First-principles data

* tetragonal KGaGeO4 [#82]: PBEsol+D3(BJ) bulk modulus 51 GPa
* tetragonal WSiSe [#129]: HSE06 density of states within about 0.2 eV of the Fermi level 0.325 states/eV per atom
* orthorhombic Zr2TiRh3 [#71], uniaxial strain ε = +3% along [001]: PBEsol density of states within about 0.2 eV of the Fermi level 0.441 states/eV per atom, energy relative to the unstrained cell 7.690 meV/atom, uniaxial stress, positive in tension 5.173 GPa
* tetragonal NpSn3 [#123], +1% biaxial strain parallel to (100): r²SCAN density of states within about 0.4 eV of the Fermi level 0.888 states/eV per atom, largest spin moment on one atom 3.995 μB [experimental value: unstrained NpSn3 (AuCu3 type, Pm-3m): ordered moment = 0.29 μB (for Np, from Mössbauer effect, not neutrons)]
* orthorhombic In2GaN3 [#71]: PBEsol volume 12 Å³ per atom
* orthorhombic Ga6S2OSe6 [#44]: GW (G0W0@r2SCAN) calculated band gap 3.1 eV
* tetragonal Li2MoTe4 [#121], at 3 GPa: HSE06 calculated smallest direct gap 0.935 eV
* rhombohedral Ti2Ta5 [#166], at the lattice parameters of Ti2Mo5: MS0 density of states within about 0.2 eV of the Fermi level 1.428 states/eV per atom
* hexagonal NbTe (niobium monotelluride) [#194]: WC volume 23 Å³ per atom
* trigonal ordered PtS1.6Se0.4 [#164], uniaxial strain ε = +3% along [1-100]: HSE06+D3 mean transverse strain -1.802 %
* tetragonal CoFeAl [#107]: PBEsol density 6.889 g/cm³, mean distance to the nearest neighbour 2.419 Å, lattice constant a 2.793 Å, lattice constant c 8.758 Å, mean distance from the Co site to its 12 nearest neighbours 2.552 Å
* orthorhombic MgNiO2 [#47]: SevenNet-l3i5 (machine-learned potential) volume 10 Å³ per atom
* cubic PdCu4Sn [#216]: SCAN density of states within about 0.2 eV of the Fermi level 0.473 states/eV per atom
* rhombohedral TiNb2Pt4Al [#166], at the lattice parameters of TiNb2Ru4Al: MS2 density of states within about 0.2 eV of the Fermi level 0.706 states/eV per atom
* cubic AgCo4MnSe8 [#216]: sX-LDA net magnetic moment 0.3 μB per atom
* rhombohedral Ti2ZnN [#166], under uniaxial strain of +2.4% in the [1-100] direction, other dimensions fixed: r²SCAN mean distance to the nearest neighbour 2.258 Å, shortest distance from Ti to its first shell of neighbours 2.075 Å, longest distance from Ti to its first shell of neighbours 2.107 Å
* Heusler VCo2Si: PBEsol volume 11 Å³ per atom
* trigonal Ca3SnNb2O9 [#164]: HSE06 (remark: doubtful: it includes the strain energy of another functional's geometry) formation energy -2.5 eV per atom
* monoclinic K4CuAgSbBi [#8], uniaxial strain ε = +1.5% along [001]: PBEsol mean electron effective mass 0.26 electron masses
* trigonal CsTlZn2P2 [#164]: r²SCAN formation energy -0.3 eV per atom
* monoclinic ordered Ba0.5Sr0.25Ca0.25Te [#10]: PBEsol (remark: without LO-TO splitting) highest zone-center phonon frequency 166 cm⁻¹
* monoclinic ordered Bi2Se0.5S0.5Te2 [#12], C2/m ordering, 67% unlike pairs: r2SCAN+D3(BJ) energy relative to the Pm order -0.018 meV/atom
* hexagonal Hf6CrSn2 [#189], +3.6% biaxial strain parallel to (10-10): MACE-MPA-0 (machine-learned potential) volume 22 Å³ per atom
* monoclinic Cu3Ag3Sn2Sb2 [#6]: PBEsol (remark: doubtful) density of states within about 0.2 eV of the Fermi level 0.394 states/eV per atom
* orthorhombic VS (vanadium monosulfide) [#62], uniaxial strain ε = -0.8% along [100]: r²SCAN volume 13 Å³ per atom [experimental value: unstrained VS (Pnma): volume = 14.11 Å³/atom (diffraction)]
* trigonal CuZnAlO3 [#156]: r2SCAN+rVV10 calculated band gap 0.2 eV
* hexagonal AlSe2 [#194]: RPA@r2SCAN formation energy -0.5 eV per atom
* monoclinic CF2OS [#14], -2.25% biaxial strain parallel to (010): rVV10 calculated smallest direct gap 2.900 eV
* tetragonal Hf2PdAs4 [#115]: sX-LDA calculated band gap 0.0 eV
* tetragonal GdMnRuGe2 [#119], +2% biaxial strain parallel to (001): PET-OMat-S (machine-learned potential) energy relative to the unstrained cell 6.420 meV/atom, mean in-plane stress, positive in tension 2.803 GPa
* C6H4ClNO [P21], -1% biaxial strain in the (100) plane: DD-r2SCANH calculated smallest direct gap 3.306 eV
* orthorhombic La5P4S [#71]: PET-OMat-S (machine-learned potential) lowest optical phonon at the zone centre (negative if imaginary) 68.59 cm⁻¹